{"formula": "Pd2Mg", "sg": "No. 62", "xc": "DFT-r2SCAN", "heat of formation [eV atom⁻¹]": -0.59}
{"formula": "B19 CdMg", "experiment": "formation enthalpy -16.7 kJ/mol for CdMg, or -0.0867 eV/atom (298 K)", "xc": "DFT-r2SCAN", "heat of formation [eV atom⁻¹]": -0.10}
{"formula": "indium thioiodide", "sg": "No. 59", "xc": "r²SCAN+rVV10", "heat of formation [eV atom⁻¹]": -0.69}
{"formula": "MoScN2", "sg": "No. 166", "xc": "DFT-r2SCAN", "heat of formation [eV atom⁻¹]": -1.30}
{"formula": "Sc2CdO4", "sg": "No. 62", "xc": "DFT-r2SCAN", "heat of formation [eV atom⁻¹]": -3.06}
{"formula": "TaLaN3", "sg": "No. 74", "xc": "DFT-r2SCAN", "heat of formation [eV atom⁻¹]": -1.30}
{"formula": "YRu2Si", "sg": "Cmcm", "xc": "DFT-r2SCAN", "heat of formation [eV atom⁻¹]": -0.68}
{"formula": "Hf2RbSb3O12", "sg": "No. 167", "xc": "PBE0", "heat of formation [eV atom⁻¹]": -2.07}
{"formula": "Mo24Si7P", "sg": "No. 204", "xc": "DFT-PBEsol", "heat of formation [eV atom⁻¹]": -0.36}
{"formula": "Fe8Co2Ga", "sg": "C2/m", "xc": "DFT-r2SCAN", "heat of formation [eV atom⁻¹]": -0.11}
{"formula": "Sn2GeO6", "sg": "No. 136", "xc": "DFT-r2SCAN", "heat of formation [eV atom⁻¹]": -1.82}
{"formula": "VBaKO4", "sg": "No. 62", "xc": "r²SCAN+rVV10", "heat of formation [eV atom⁻¹]": -2.93}
{"formula": "Pd3CuGa", "sg": "Cmcm", "xc": "r²SCAN+rVV10", "heat of formation [eV atom⁻¹]": -0.45}
{"formula": "L12 PbPd3", "experiment": "formation enthalpy -118.4 kJ/mol, or -0.3068 eV/atom (high-temperature direct synthesis calorimetry)", "xc": "DFT-r2SCAN", "heat of formation [eV atom⁻¹]": -0.32}
{"formula": "Zr3NbO", "sg": "Pm-3m", "xc": "DFT-r2SCAN", "heat of formation [eV atom⁻¹]": -1.12}
{"formula": "ThCr2Si2-type Co2SmSi2", "xc": "DFT-r2SCAN", "heat of formation [eV atom⁻¹]": -0.73}
{"formula": "Ti2Ca5N6", "sg": "No. 15", "xc": "DFT-HSE06", "heat of formation [eV atom⁻¹]": -1.21}
{"formula": "MgBi2Ba3O9", "sg": "No. 194", "xc": "r²SCAN+rVV10", "heat of formation [eV atom⁻¹]": -2.23}
{"formula": "Sn8CrZn7Cu16S32", "sg": "No. 5", "xc": "HSEsol", "heat of formation [eV atom⁻¹]": -0.60}
{"formula": "Al2BeSiN4", "sg": "No. 7", "xc": "r²SCAN+rVV10", "heat of formation [eV atom⁻¹]": -1.55}
{"formula": "CaIr2O6", "sg": "P-31m", "xc": "DFT-HSE06", "heat of formation [eV atom⁻¹]": -1.22}
{"formula": "FeZnLa2O6", "sg": "No. 12", "xc": "DFT-r2SCAN", "heat of formation [eV atom⁻¹]": -2.68}
{"formula": "ZnInON", "sg": "Pca21", "xc": "r²SCAN+rVV10", "heat of formation [eV atom⁻¹]": -0.88}
{"formula": "Mg5SeS4", "sg": "No. 139", "xc": "r²SCANh", "heat of formation [eV atom⁻¹]": -1.66}
{"formula": "ScNiB2", "sg": "Pnma", "xc": "DFT-r2SCAN", "heat of formation [eV atom⁻¹]": -0.70}
{"formula": "Ru3LuB2", "sg": "No. 191", "xc": "DFT-PBEsol", "heat of formation [eV atom⁻¹]": -0.47}
{"formula": "SbSiTe3", "sg": "No. 148", "xc": "DFT-r2SCAN", "heat of formation [eV atom⁻¹]": -0.15}
{"formula": "MgP2", "sg": "Pna21", "xc": "DFT-r2SCAN", "heat of formation [eV atom⁻¹]": -0.48}
{"formula": "Sm3Ru2Ga3", "sg": "Cmcm", "xc": "DFT-r2SCAN", "heat of formation [eV atom⁻¹]": -0.61}
{"formula": "ZnSnB2O6", "sg": "No. 148", "xc": "r²SCAN+rVV10", "heat of formation [eV atom⁻¹]": -2.25}
{"formula": "pyrite-type platinum dibismuthide", "sg": "No. 205", "xc": "r²SCAN+rVV10", "heat of formation [eV atom⁻¹]": -0.27}
{"formula": "AuAg2Sr", "sg": "No. 139", "xc": "DFT-r2SCAN", "heat of formation [eV atom⁻¹]": -0.24}